Simulation summary

SnGeN2 (space group Ima2), -2.25% biaxial strain in the (001) plane | PET-OMAD-S (machine-learned potential) | energy relative to the unstrained cell 10.78 meV/atom | mean in-plane stress, positive in tension -5.740 GPa
NaCdSb (space group Pnma), +0.8% biaxial strain in the (001) plane | GGA-PBEsol (remark: without LO-TO splitting) | highest zone-center phonon frequency 154 cm⁻¹
Ru2Pd5Ge2Si2 (space group P3m1) | LAK (remark: doubtful: it includes the strain energy of another functional's geometry) | formation energy -0.20 eV per atom
Fe3PtNi3 (space group R3m) | EAM (force field) | volume 11.7 Å³ per atom
NbSnS2 (space group P6_3/mmc), under 4.5 GPa pressure | GGA-PBEsol | density of states within about 0.2 eV of the Fermi level 0.288 states/eV per atom
ordered FeSn0.25Ge1.75 (space group Amm2), under biaxial strain of -2% in the (100) plane | GGA-PBEsol | volume 14.0 Å³ per atom
LiBeAs (space group P4/nmm) | GLLB-SC | mean electron effective mass 0.33 electron masses
TaPt3S6Se2 (space group P2/m), under biaxial strain of +2% in the (100) plane | PBE+D3(BJ) | lattice constant a 5.090 Å | lattice constant b 3.633 Å | lattice constant c 12.45 Å | density 8.056 g/cm³ | mean distance to the nearest neighbour 2.441 Å | shortest distance from Pt to its first shell of neighbours 2.395 Å
TiAl (space group P4/nmm), -1% uniaxial strain along [100] | MEAM (force field) (remark: without LO-TO splitting) | highest zone-center phonon frequency 359 cm⁻¹
Ti2CoCu (space group P4/mmm) | MACE-MPA-0 (machine-learned potential) | volume 13.9 Å³ per atom
Ta2Nb5C7 (space group C2/m), C2/m atomic arrangement with 38% mixed pairs | PW91 | density of states within about 0.4 eV of the Fermi level 0.350 states/eV per atom
Cs2NaBiCl6 (space group P4/mmm), at 8 GPa | r²SCAN | volume 26.1 Å³ per atom [measured: Cs2NaBiCl6 (Fm-3m) at ambient pressure: volume = 31.87 Å³/atom (298 K, diffraction)]
HfN (space group P6_3/mmc), relaxed from the NiAs structure type | GGA-PBE | density of states within about 0.2 eV of the Fermi level 0.366 states/eV per atom | mean Fermi velocity 5.539 10⁵ m/s
zinc-blende InP (space group F-43m), +1% biaxial strain in the (001) plane | HSE06@PBE | theoretical band gap 0.95 eV [measured: unstrained InP (zincblende, F-43m): band gap = 1.34 eV (298 K, direct)]
AuCu5Cl6 (space group R3) | GGA-PBE | formation energy -0.31 eV per atom
cuprite (Cu2O), uniaxial ε_[111] = +3%, ε_⊥ = 0 | GGA-PBEsol | energy relative to the unstrained cell 4.321 meV/atom | uniaxial stress, positive in tension 3.905 GPa
wurtzite CdSe, under biaxial strain of -1.6% in the (11-20) plane | bond-order (force field) | energy relative to the unstrained cell 3.659 meV/atom | mean in-plane stress, positive in tension -1.409 GPa
BaSrRu2O6 (space group Amm2), -1.5% biaxial strain in the (100) plane | GGA-PBE | net magnetic moment 0.10 μB per atom
MnCoFe6 (space group Pmm2) | MACE-MPA-0 (machine-learned potential) | bulk modulus 81 GPa
HfSi5N8 (space group I-4) | revPBE (remark: doubtful: it includes the strain energy of another functional's geometry) | formation energy -0.72 eV per atom
ScTiC2 (space group R-3m), uniaxial strain ε = -2% along [0001] | GGA-PBEsol | volume 11.0 Å³ per atom
Ta2WAl9 (space group Fmmm) | MACE-MPA-0 (machine-learned potential) (remark: without LO-TO splitting) | highest zone-center phonon frequency 384 cm⁻¹
InAlSe3 (space group Cm) | SCAN | mean electron effective mass 0.14 electron masses
ZrSSe, two-dimensional crystal | GGA-PBEsol (remark: doubtful) | electron affinity 5.20 eV
ordered ZnS0.5Se0.375Te0.125 (space group P3m1) | GGA-PBEsol | theoretical smallest direct gap 0.168 eV
ordered Cd0.5Mg0.5S (space group P3m1) | GGA-PBE | volume 24.6 Å³ per atom
ScTaO4 (space group Pc), under biaxial strain of +1% in the (010) plane | r²SCAN | lattice constant a 5.086 Å | lattice constant b 5.048 Å | lattice constant c 5.230 Å | density 7.260 g/cm³ | mean distance to the nearest neighbour 1.991 Å | shortest distance from Sc to its first shell of neighbours 2.076 Å
GaAlN2 (space group P3m1), -1% biaxial strain in the (0001) plane | PBE+D3(BJ) | theoretical smallest direct gap 2.960 eV
Cs2MnS2 (space group Ibam) | MACE-MPA-0 (machine-learned potential) (remark: not the ground state) | volume 34.2 Å³ per atom [measured: volume = 33.54 Å³/atom (diffraction)]
RbYS2 (space group R-3m), under biaxial strain of +1% in the (11-20) plane | GGA-PBE | lattice constant a 4.105 Å | lattice constant c 23.26 Å | density 3.527 g/cm³ | mean distance to the nearest neighbour 2.924 Å | shortest distance from S to its first shell of neighbours 2.779 Å | longest distance from S to its first shell of neighbours 2.797 Å [measured: unstrained RbYS2 (R-3m): a = 4.044 Å (X-ray diffraction)]
GaIn2N2As (space group P3m1) | MACE-MPA-0 (machine-learned potential) | volume 18.3 Å³ per atom
Pb3HgVP4 (space group P-43m) | SCAN | theoretical band gap 0.00 eV